DFT results

Within DFT-PBEsol, Al₂AgAuTi₂ (P6̄m2, #187) (remark: without LO-TO splitting) is found to have a highest optical phonon frequency at Γ of 321 cm⁻¹.
V₂Li₂MgBaO₈ (P3̄, #147) was studied in DFT-HSE06, where its E_f equals -2.70 eV per atom.
MgPt₂CaSr (Imm2, #44) was studied in DFT-r2SCAN, where its density equals 7.712 g cm⁻³, its mean NN distance equals 2.862 angstrom, its lattice parameter along the a axis equals 4.339 angstrom, its b-axis lattice constant equals 5.896 angstrom, its c lattice constant equals 9.127 angstrom and its ⟨d⟩ from the Mg site to its 4 NNs equals 2.680 angstrom.
Within vdW-DF-cx, HfWPt4 (Pmmm) is found to have a density of states within about 0.2 eV of the Fermi energy of 0.510 states/eV per atom.
Ge₃TiO₈ (Pmmm, #47) was studied in PET-OMAD-S (machine-learned potential), where its average volume per atom equals 9.7 Å³/atom.
Pb₄SrBaTe₆ (C2/m, #12) was studied in DFT-PBEsol, where its average volume per atom equals 35.4 Å³/atom.
Within DFT-PBEsol, Li₂KSbS₄ (I4̄2m, #121) is found to have an ε_s of 8.0.
Ni₄Ti₂ZrHfGe₄ (Pm, #6) (+2.25% shear strain between [010] and [001]) was studied in DFT-PBEsol, where its strain energy per atom equals 2.182 meV per atom and its τ equals 2.007 GPa.
Al₃AsSb₂ (I4̄m2, #119) was studied in DFT (LDA), where its conduction-band effective mass equals 0.10 m0.
Cs₆Te₂SeS (P3, #143) was studied in DFT-r2SCAN, where its E_f equals -1.22 eV per atom.
Within SevenNet-l3i5 (machine-learned potential), Zr₂Lu₂Se₇ (Fd3̄m, #227) is found to have a softest optical mode frequency at q = 0 (negative if unstable) of -40.18 cm⁻¹.
Within PET-MAD-S 1.6 (machine-learned potential), WC-type MoP (+1.5% shear strain between [0001] and [11-20]) is found to have a softest optical mode frequency at q = 0 (negative if unstable) of 336.2 cm⁻¹.
Within SevenNet-l3i5 (machine-learned potential), HfZnAl2 (I4/mmm) is found to have a bulk modulus B of 99 GPa.
Within DFT-PBEsol, CuPdCa₂P₂ (P6̄m2, #187) is found to have a bulk modulus B of 85 GPa.
Within DSH, SnHfO₄ (Pmn2₁, #31) is found to have a calculated band gap of 3.46 eV.
Within DFT-HSE06, Hg₃Cd₃Se₂S₄ (Cm, #8) is found to have a lattice parameter along the a axis of 15.64 angstrom, a b-axis lattice constant of 4.240 angstrom, a c lattice constant of 10.08 angstrom, a density of 6.312 g cm⁻³, a mean NN distance of 2.571 angstrom and a ∠(a, c) of the conventional cell of 105.4 °.
Within DFT-HSE06, Ru2AlSi (Fm-3m) (+1% uniaxial strain along [110], other dimensions held) is found to have a softest optical mode frequency at q = 0 (negative if unstable) of 208.5 cm⁻¹.
HfTiBS (R3m) was studied in DFT-r2SCAN, where its in-plane ρλ product equals 11.77 10⁻¹⁶ Ω m² and its ρ × λ parallel to the c axis equals 47.38 10⁻¹⁶ Ω m².
Experimentally, unstrained CuGaTe2 (chalcopyrite, I-42d) has a = 6 Å (300 K) and a density of 5.99 g/cm³. Within DFT-HSE06, chalcopyrite CuGaTe2 (I-42d) (+3% uniaxial strain along [110]) is found to have a lattice parameter along the a axis of 6.156 angstrom, a c lattice constant of 11.84 angstrom, a density of 5.755 g cm⁻³, a mean NN distance of 2.611 angstrom, a distance from tellurium to the closest atom in its first coordination shell of 2.600 angstrom and a longest Te–neighbour distance in the first coordination sphere of 2.660 angstrom.
Y2ZrP3 (I4/mmm) (-1% biaxial strain in the (001) plane) was studied in r2SCAN+SOC, where its density of states within about 0.2 eV of the Fermi energy equals 0.249 states/eV per atom, its strain energy per atom equals 3.786 meV per atom and its average in-plane normal stress (+ tensile, − compressive) equals -2.916 GPa.
MgHgS2 (Cm) was studied in DFT-HSE06, where its calculated band gap equals 2.35 eV.
Within DFT-r2SCAN, NiIrSr (Imma, #74) (remark: without LO-TO splitting) is found to have a highest optical phonon frequency at Γ of 193 cm⁻¹.
Within DFT-HSE06, Au₂CuAsS₄ (I4̄2m, #121) (remark: without LO-TO splitting) is found to have a highest optical phonon frequency at Γ of 357 cm⁻¹.
Ga₄P₂AsSb (P3m1, #156) was studied in GFN1-xTB (tight binding), where its shear modulus (VRH average) equals 27.67 GPa, its Hill-averaged Young's modulus equals 72.31 GPa, its elastic stiffness c11 equals 99.95 GPa, its elastic stiffness c12 equals 49.93 GPa, its elastic stiffness c13 equals 32.40 GPa and its elastic stiffness c33 equals 132.3 GPa.
Within DFT-PBEsol, InLuS₂ (R3m, #160) (remark: without LO-TO splitting) is found to have a highest optical phonon frequency at Γ of 276 cm⁻¹.
Within DFT-r2SCAN, CuAl3P2Se2 (P-4m2) is found to have an elastic stiffness c13 of 61.69 GPa, an elastic stiffness c33 of 113.9 GPa, an elastic stiffness c44 of 46.36 GPa, a Poisson's ratio (Voigt–Reuss–Hill average) of 0.292, a polycrystalline longitudinal sound velocity of 6.042 km s⁻¹ and a polycrystalline transverse sound velocity of 3.275 km s⁻¹.
Within MVS, K2RbNbO4 (I-4) is found to have a conduction-band effective mass of 0.64 m0.
Within DSH, AsSeCl (P3m1, #156) (at 1 GPa) is found to have a calculated band gap of 1.77 eV.
Ga₂Au₂Se₃Te (C2, #5) was studied in DFT-HSE06, where its calculated direct gap E_g,dir equals 0.821 eV.
Within HISS, TaNi5 (Cmmm) (-2.25% biaxial strain in the (001) plane, other dimensions held) is found to have a density of states within about 0.2 eV of the Fermi energy of 0.365 states/eV per atom, a strain energy per atom of 19.90 meV per atom and an average in-plane normal stress (+ tensile, − compressive) of -13.28 GPa.
Within DFT-r2SCAN, ZrTiCu (P4/mmm) is found to have a calculated band gap of 0.00 eV.
As measured, unstrained CdCN2 (R-3m) has a = 3.532, c = 14.555 Å (diffraction). Within DFT-r2SCAN, CdCN₂ (R3̄m, #166) (-0.5% biaxial strain in the (0001) plane) is found to have a lattice parameter along the a axis of 3.530 angstrom, a c lattice constant of 14.59 angstrom, a density of 4.823 g cm⁻³, a mean NN distance of 1.512 angstrom, a distance from nitrogen to the closest atom in its first coordination shell of 1.227 angstrom and a longest N–neighbour distance in the first coordination sphere of 1.227 angstrom.